{"compound": "Bi2Ga4O9", "space_group": "Pbam", "system": "(100) surface, ending in Bi over GaO, from the bulk band edges", "method": "HSE06", "E_vac − E_CBM [eV]": 1.74}
{"compound": "Y11Sn10", "space_group": "I4/mmm", "system": "(001)-oriented surface, terminated by Y4Sn8 over 4 Y", "method": "r2SCAN", "E_vac − E_F [eV]": 4.01}
{"compound": "B11 TiAg", "space_group": "P4/nmm", "system": "(001)-oriented surface, terminated by Ag over Ti", "method": "r2SCAN", "E_vac − E_F [eV]": 3.62}
{"compound": "Na2Li(NH2)3", "space_group": "P42/m", "system": "Li_{i}", "method": "r2SCAN with HSE06 band edges", "trap level E_t − E_v (+1/0) [eV]": 3.96, "trap depth E_c − E_t (+1/0) [eV]": 0.03}
{"compound": "beta-silicon nitride", "system": "(P_{Si} + Ti_{Si}) complex", "method": "HSE06", "spin magnetic moment in the +1 charge state [Bohr magnetons]": 0, "spin magnetic moment in the 0 charge state [Bohr magnetons]": 1, "spin magnetic moment in the -2 charge state [Bohr magnetons]": 1}
{"compound": "SrCa2Ag2Al7", "space_group": "R-3m", "system": "(10-11)-oriented surface, terminated by a half-occupied layer of Sr over Al", "method": "r2SCAN", "surface energy γ [J/m^2]": 0.99}
{"compound": "W0.5V0.5", "space_group": "Im-3m", "system": "random alloy", "method": "r2SCAN", "volume [Å³/atom]": 14.6}
{"compound": "Sc3InS6", "space_group": "R3", "system": "In on S's site, site 9b at 0.01 0.31 0.1", "method": "r2SCAN with HSE06 band edges", "remark": "further charges may be stable", "unpaired electron number in the q = +3 state": 0.00, "unpaired electron number in the q = +2 state": 1, "unpaired electron number in the q = +1 state": 0.00}
{"compound": "LaY7O12", "space_group": "C2/c", "system": "Sm on La's site", "method": "r2SCAN with HSE06 band edges", "number of unpaired non-4f electrons (q = 0)": 0.00, "number of unpaired non-4f electrons (q = -1)": 1}
{"compound": "CrSeS", "space_group": "P-3m1", "method": "r2SCAN+rVV10", "out-of-plane distance between a layer's outermost nuclei [angstrom]": 3.03, "single-layer strain on separation from the parent crystal [%]": -0.2, "interlayer d-spacing of the bulk [angstrom]": 6.26, "shortest interatomic distance between layers [angstrom]": 3.58}
{"compound": "ordered Ba0.75Sr0.25F2", "space_group": "I4/mmm", "system": "(110)-oriented surface, terminated by Ba2F4 over BaSrF4, from the bulk band edges", "method": "HSE06", "valence band maximum below the vacuum level [eV]": 7.99}
{"compound": "hexagonal germanium dioxide", "system": "(N_{O} + Vac_{O}) complex", "method": "r2SCAN", "remark": "N_O–v_O(0) has rearranged away from the named sites; N_O–v_O(-1) has rearranged away from the named sites", "trap level E_t − E_v (0/−1) [eV]": 3.17}
{"compound": "Ge(SeO3)2", "space_group": "P21/c", "system": "S on O's site, site 4e at 0.29 0.71 0.59, in the growth that favours it most", "method": "r2SCAN with HSE06 band edges", "remark": "further charges may be stable", "defect formation energy ΔH_D,q (q = +4, E_F = E_V) [eV]": -2.43, "defect formation energy ΔH_D,q (q = +3, E_F = E_V) [eV]": -0.48, "defect formation energy ΔH_D,q (q = +2, E_F = E_V) [eV]": 0.58, "defect formation energy ΔH_D,q (q = +1, E_F = E_V) [eV]": 1.75, "defect formation energy ΔH_D,q (q = 0, E_F = E_V) [eV]": 2.93}
{"compound": "PtSi (platinum silicide)", "space_group": "P4/nmm", "system": "(100)-oriented surface, terminated by a half-occupied layer of PtSi over PtSi", "method": "r2SCAN", "half the trace of the surface stress tensor (tensile positive) [N/m]": 0.3}
{"compound": "ordered ferroelectric Hf0.5Zr0.5O2", "system": "Vac_{O}^{0} (on the site with bonds of Hf 2.04, Hf 2.14, Zr 2.17 Å), neutral charge state", "method": "HSE06", "remark": "this method missed its lab check", "E_form vs. ½ O2(g) [eV]": 6.46}
{"compound": "Cu2ZnSiTe2S2", "space_group": "C2", "system": "(100)-oriented surface, terminated by a half-occupied layer of Cu over Te", "method": "r2SCAN", "half the trace of the surface stress tensor (tensile positive) [N/m]": -0.1}
{"compound": "Y2GeO5 (yttrium oxyorthogermanate)", "space_group": "C2/c", "method": "r2SCAN", "volume [Å³/atom]": 14.1, "experiment": "volume = 14.09 Å³/atom (300 K, diffraction)"}
{"compound": "BaMoO4", "space_group": "C2/m", "system": "(010) surface, ending in half a plane of O over Ba, Mo (out of MoO2), 2 O (out of MoO2), half a plane of O and Ba2Mo2O4", "method": "r2SCAN", "surface energy γ [J/m^2]": 0.33}
{"compound": "corundum (alumina)", "system": "(Cl_{O} + Cl_{O}) complex", "method": "HSE06", "trap level E_t − E_v (+2/0) [eV]": 7.07, "trap depth E_c − E_t (+2/0) [eV]": 1.03}
{"compound": "MgS0.378Se0.622", "space_group": "F-43m", "system": "random mixed crystal", "method": "r2SCAN+rVV10", "E_form [eV/atom]": -1.52}
{"compound": "Ca2VO4Cl", "space_group": "Pbcm", "system": "O_{Cl}", "method": "r2SCAN with HSE06 band edges", "photoluminescence linewidth at 300 K for recombination of a valence-band hole with the defect in charge state -1 [eV]": 0.67}
{"compound": "Sc5SiS4", "space_group": "I4/m", "system": "(110)-oriented surface, terminated by ScS over ScS and ScSi", "method": "r2SCAN", "surface energy γ [J/m^2]": 0.91}
{"compound": "Gd3Co2Ge4", "space_group": "C2/m", "system": "(001) surface, ending in half a plane of Ge over Gd", "method": "r2SCAN", "mean specific surface energy [J/m^2]": 1.20, "average of the principal surface stresses (mean of both faces, tension positive) [N/m]": 1.4}
{"compound": "ordered Mg0.75Zn0.25O", "space_group": "Pm-3m", "system": "N_{O}, crystallographic site 3d, (x, y, z) = (0.5, 0, 0)", "method": "r2SCAN with HSE06 band edges", "spectral width of the emission at T = 300 K (e⁻ capture, initial q = 0) [eV]": 0.62}
{"compound": "MnB4 (manganese tetraboride)", "space_group": "Pnnm", "system": "(100)-oriented surface, terminated by a half-occupied layer of Mn over B", "method": "r2SCAN", "E_vac − E_F [eV]": 4.82}
{"compound": "Y2MnO4(AsO4)", "space_group": "I-4m2", "system": "(310)-oriented surface, terminated by O over O, O, YMn and O, from the bulk band edges", "method": "HSE06", "E_vac − E_CBM [eV]": 4.84}
{"compound": "Ba4TiSb4", "space_group": "P42/nmc", "system": "Cr on Ti's site, in the growth that favours it most", "method": "r2SCAN+rVV10 with HSE06 band edges", "remark": "further charges may be stable", "defect formation energy ΔH_D,q (q = +2, E_F = E_V) [eV]": 1.76, "defect formation energy ΔH_D,q (q = +1, E_F = E_V) [eV]": 1.12, "defect formation energy ΔH_D,q (q = 0, E_F = E_V) [eV]": 0.96, "defect formation energy ΔH_D,q (q = -1, E_F = E_V) [eV]": 1.56, "defect formation energy ΔH_D,q (q = -2, E_F = E_V) [eV]": 2.37, "defect formation energy ΔH_D,q (q = -3, E_F = E_V) [eV]": 3.43}
{"compound": "EuAl2Ge", "space_group": "Pnma", "system": "(001)-oriented surface, terminated by Al over EuGe", "method": "r2SCAN", "on-site magnetic moment μ of the outermost Eu atoms [Bohr magnetons]": 6.84}
{"compound": "Cu3PSe4", "space_group": "Pmn21", "system": "(010) surface, ending in Cu2Se2 over PSe", "method": "r2SCAN", "surface energy γ [J/m^2]": 0.23}
{"compound": "CdZnTe2", "space_group": "Cm", "method": "r2SCAN+rVV10", "calculated minimum vertical band gap in the presence of SOC [eV]": 1.15}
{"compound": "ordered In0.5Al0.5As", "space_group": "R3m", "system": "As_{Al}", "method": "r2SCAN+rVV10 with HSE06 band edges", "zero-phonon line for electron capture in charge state +1 [eV]": 0.89, "relaxation energy for electron capture in charge state +1 [eV]": 0.19, "mean energy of the phonons coupled to electron capture by a center of charge +1 [meV]": 28, "S (Huang–Rhys, lower bound) for e⁻ capture at q = +1": 6.7, "classical NMP barrier (e⁻ capture, initial charge state +1) [eV]": 0.66, "peak emission energy E_em for electron capture at charge +1 (if radiative) [eV]": 0.70}
{"compound": "rutile manganese(II) fluoride", "method": "r2SCAN+U", "volume [Å³/atom]": 13.2, "experiment": "volume = 13.11 Å³/atom (diffraction)"}